Simulation summary

- MnCoNi6 in P4/mmm, +3% uniaxial strain along [001]: PBE net magnetic moment 1.12 μB per atom
- CsLuFeO3 (cesium lutetium iron oxide) in Imm2, No. 44: LDA net magnetic moment 0.43 μB per atom
- xifengite (Fe5Si3): PW91 net magnetic moment 0.90 μB per atom [measured: saturation moment per atom = 0.606 μB (D8_8 (Mn5Si3 type), 0 K)]
- Sr3Ni2Au6Sn3 in C2/m: PBE net magnetic moment 0.00 μB per atom
- Sr2TiRuO6 (strontium titanium ruthenium oxide) in P4/mmm, No. 123, (100) biaxial strain, ε = -2.4%: PBEsol net magnetic moment 0.00 μB per atom
- Co2PtNi2 in R-3m, +1.6% biaxial strain in the (0001) plane: r2SCAN+rVV10 net magnetic moment 1.09 μB per atom
- VNb2TaO8 (vanadium niobium tantalum oxide) in Pm, No. 6: PBEsol net magnetic moment 0.22 μB per atom
- Na2NiTiO4 (sodium nickel titanium oxide) in P2/m, No. 10, (100) biaxial strain, ε = +0.75%: PBEsol+U net magnetic moment 0.25 μB per atom
- MnS (manganese sulfide) in P63/mmc, No. 194, [1-100]–[0001] shear strain: +1.12%: WC net magnetic moment 0.00 μB per atom
- MnFeGe2 (manganese iron germanide) in P6/mmm, No. 191, +1% biaxial strain in (0001), no Poisson relaxation: PBE net magnetic moment 0.74 μB per atom
- Fe-Co-Pd-Mn compound FeCoPdMn in Pmmm, No. 47: PBEsol net magnetic moment 2.18 μB per atom
- Ti-Al-Nb-Co compound TiAl2NbCo8 in R3m, No. 160: PBE+rVV10L net magnetic moment 0.47 μB per atom
- V-Mn-Sn compound V3Mn3Sn2 in Amm2, No. 38, (001) biaxial strain, ε = +1.6%: WC net magnetic moment 0.36 μB per atom
- Na2IrO3 (sodium iridium oxide) in C2/m, No. 12, [100] axis strained uniaxially by +1.5%: PBE net magnetic moment 0.17 μB per atom
- O3-NaO2V: HSE06 (remark: not the ground state) net magnetic moment 0.50 μB per atom
- H2NiO2 in P3m1, No. 156: HSE06 (remark: not the ground state) net magnetic moment 0.40 μB per atom
- FeCoPtNi in Pmmm, +1% biaxial strain in the (001) plane: PBE net magnetic moment 1.43 μB per atom [measured: unstrained Fe0.25Co0.25Ni0.25Pt0.25 (alloy, Fm-3m): saturation moment per atom = 1.456 μB (50 K, isothermal magnetization curve)]
- ZrCrN2 (zirconium chromium nitride) in P-3m1, No. 164: LDA (VWN) (remark: not the ground state) net magnetic moment 0.55 μB per atom
- Mn in Fmmm, No. 69: PBE net magnetic moment 0.00 μB per atom
- Mn-Fe-Ni compound MnFeNi6 in P4/mmm, No. 123, (001) biaxial strain, ε = +0.8%: LDA net magnetic moment 1.09 μB per atom
- Cu-Co compound CuCo3 in R-3m, No. 166: PBE net magnetic moment 1.21 μB per atom
- Cs2MnTe2 (cesium manganese telluride) in Ibam, No. 72, [010] axis strained uniaxially by -3%: r2SCAN net magnetic moment 1.00 μB per atom
- Mn3Fe3Sn2N2 (manganese iron tin nitride) in P-4m2, No. 115, +1.6% biaxial strain in (100), no Poisson relaxation: PBE net magnetic moment 1.19 μB per atom
- MnBr2 (manganese bromide) in C2/m, No. 12, under 1.5 GPa: HSE06 net magnetic moment 0.00 μB per atom
- CoCsO4Si in Pna21, No. 33: PBE+U net magnetic moment 0.00 μB per atom
- CaV2O6 (calcium vanadium oxide) in Fm-3m, No. 225, using the CaTa2O6 cell parameters: PBE+U net magnetic moment 0.00 μB per atom
- Cr2AsBr in P3m1, at 4 GPa: LDA net magnetic moment 0.28 μB per atom
- Cs4Rb2Mn2O5 (cesium rubidium manganese oxide) in C2/m, No. 12: PBE+U net magnetic moment 0.00 μB per atom
- Co3Ni3Sb2 (cobalt nickel antimonide) in P4mm, No. 99: PBEsol net magnetic moment 0.15 μB per atom
- TiNbO4 (titanium niobium oxide) in I-4m2, No. 119, (001) biaxial strain, ε = +3.6%: PBEsol net magnetic moment 0.07 μB per atom
- Li2FeNi3O8 (lithium iron nickel oxide) in R-3m, No. 166: optB88-vdW net magnetic moment 0.00 μB per atom
- NaCoCl3 in Cmcm, +1.6% biaxial strain in the (001) plane: PBEsol net magnetic moment 0.60 μB per atom